DFT results

[HSE06] AlLu3O6 (P2_1/c): formation energy from the elements = -3.5 eV atom⁻¹
[r2SCAN+rVV10] SrV2O6 (Cmce): V/N = 16 Å3/atom; vs experiment: SrV2O6 (Pnma): volume 12.49 Å³/atom (diffraction)
[G0W0 from r2SCAN, before the exciton] SrO2 (I4/mmm): calculated QP gap E_g (G₀W₀, no e–h interaction) = 5.92 eV
[HSE06] AgK5P2 (R-3m): calculated minimum direct band gap = 1.90 eV
[r2SCAN+U] Li2Fe2WO8 (P1): formation energy from the elements = -1.8 eV atom⁻¹
[r2SCAN] Sc2ZnIn (Fm-3m): density ρ = 5.48 g cm⁻³, cohesive energy E_c = 3.44 eV atom⁻¹, total DOS at the Fermi energy = 0.76 per eV per atom
[G0W0 from r2SCAN] gamma-AlNaO2: calculated smallest vertical QP gap minus fundamental QP gap (G₀W₀ without e–h interaction) = 0.00 eV
[PBE0] WCa2SrO6 (Pc): calculated bandgap = 5.5 eV
[r2SCANh] Al3CrO6 (R3): calculated minimum direct band gap = 5.10 eV, density ρ = 4.35 g cm⁻³
[r2SCAN] ScYbAs (P-62m): formation energy from the elements = -1.1 eV atom⁻¹
[r2SCAN] Tm5Al2Si (Fmmm): formation energy from the elements = -0.5 eV atom⁻¹
[PBE] GdPt2Si (Pnma): largest site-resolved magnetic moment = 6.96 Bohr magnetons, saturation magnetization = 1.15 T, magnitude of the spin polarisation of the Fermi-level density of states = 4 %, E(lowest non-FM order) − E(FM) = 0.0 meV per magnetic atom